{"formula": "Na₂Ti₃Cl₈", "sg": "R3̄m, rhombohedral", "xc": "r2SCANh", "net spin moment [Bohr magnetons per atom]": 0.15}
{"formula": "Fe2AlB2", "sg": "Cmmm", "xc": "DFT-PBEsol", "mean atomic volume [Å³/atom]": 8.9, "experiment": "volume = 9.28 Å³/atom (diffraction)"}
{"formula": "Mo₂Se₅", "sg": "P1, triclinic", "xc": "r2SCAN+rVV10", "theoretical minimum direct band gap [eV]": 0.60}
{"formula": "IrMoO₅", "sg": "P1̄, triclinic", "xc": "r2SCAN+rVV10", "remark": "the magnetic order is undecided", "net spin moment [Bohr magnetons per atom]": 0.00}
{"formula": "MnInO(AsO₄)", "sg": "P1̄, triclinic", "xc": "r2SCAN+U+rVV10", "mean atomic volume [Å³/atom]": 12.6}
{"formula": "RbKPt", "sg": "P6₃/mmc, hexagonal", "xc": "DFT-r2SCAN", "formation energy [eV/atom]": -0.02}
{"formula": "Na₂MgPb", "sg": "P4/nmm, tetragonal", "xc": "DFT-r2SCAN", "theoretical density [g/cm^3]": 4.55, "energy relative to the most stable decomposition products [meV per atom]": 18, "energy of cohesion [eV/atom]": 1.91, "DOS at E_F [per eV per atom]": 0.03}
{"formula": "Cr₂SeSI₂", "sg": "P2₁/m, monoclinic", "xc": "r2SCAN+rVV10", "mean atomic volume [Å³/atom]": 26.6}